Calculated properties

We ran TPSSh on Ca3N2 [P-3m1] (-1.2% biaxial strain in the (10-10) plane) and found that its cell volume per atom is 17.3 Å3/atom. When Ba3HfZr2O9 [P-3m1] is calculated with MACE-MPA-0 (machine-learned potential), the cell volume per atom is 15.2 Å3/atom. When tetragonal CrCuGa2Rh4 [#123] (at 5 GPa) is calculated with HSE, the cell volume per atom is 13.0 Å3/atom. We ran PET-OMat-S (machine-learned potential) on orthorhombic Bi2GaSbSnZn [#44] and found that its cell volume per atom is 34.3 Å3/atom. We ran PBEsol+D3(BJ) on monoclinic BaBr2SrTe [#10] and found that its cell volume per atom is 36.2 Å3/atom. We ran GGA-PBEsol on W2RuPt3Ni2 [Fmmm] and found that its cell volume per atom is 13.8 Å3/atom. In the lab, GeS (Pnma) shows a volume of 20.48 Å³/atom (diffraction). We ran rVV10 on orthorhombic germanium monosulfide [#31] and found that its cell volume per atom is 22.2 Å3/atom. We ran GGA-PBEsol on orthorhombic GeTiZr [#25] and found that its cell volume per atom is 17.8 Å3/atom. Measurements on CdS (F-43m) at ambient pressure find a volume of 24.81 Å³/atom (diffraction). When hexagonal cadmium sulfide [#186] (at 1.5 GPa) is calculated with SevenNet-l3i5 (machine-learned potential), the cell volume per atom is 25.5 Å3/atom. When Hf2NbTiN4 [Pmm2] is calculated with GGA-PBEsol, the cell volume per atom is 10.7 Å3/atom. We ran EAM (force field) on tetragonal MoPt8 [#139] and found that its cell volume per atom is 15.1 Å3/atom. We ran GGA-PBEsol on CdHg3Se3Te [R3m] and found that its cell volume per atom is 30.0 Å3/atom. We ran HSE on monoclinic GaN6Sc5 [#10] and found that its cell volume per atom is 11.0 Å3/atom. We ran r²SCAN on tetragonal MgSbTa [#129] and found that its cell volume per atom is 21.2 Å3/atom. When monoclinic ordered Rb0.25K0.25Na0.5Mg0.25Zn0.75P [#8] is calculated with r²SCAN, the cell volume per atom is 22.6 Å3/atom. When tetragonal Pt2Ta5V [#115] is calculated with GGA-PBEsol, the cell volume per atom is 16.4 Å3/atom. We ran GGA-PBEsol on hexagonal GaNi2Si [#194] and found that its cell volume per atom is 12.1 Å3/atom. When hexagonal InNi2Sn [#187] is calculated with MACE-MPA-0 (machine-learned potential), the cell volume per atom is 17.8 Å3/atom. We ran GGA-PBEsol on orthorhombic K2Mg3P4Si [#21] and found that its cell volume per atom is 23.7 Å3/atom. When cubic CoCu3 [#221] is calculated with EAM (force field), the cell volume per atom is 11.6 Å3/atom. Experimentally, SrZnO2 (Pnma) has a volume of 13.90 Å³/atom (diffraction). When tetragonal strontium zinc oxide [#123] is calculated with r²SCAN, the cell volume per atom is 13.8 Å3/atom. Experiment gives CdCN2 (R-3m) a volume of 13.10 Å³/atom (diffraction). When CdCN2 [R-3m] is calculated with HSE, the cell volume per atom is 13.3 Å3/atom. When Cd4S3Se [Pmm2] is calculated with r²SCAN, the cell volume per atom is 26.2 Å3/atom. When monoclinic Co2RuTa2V [#12] is calculated with HSEsol, the cell volume per atom is 13.3 Å3/atom.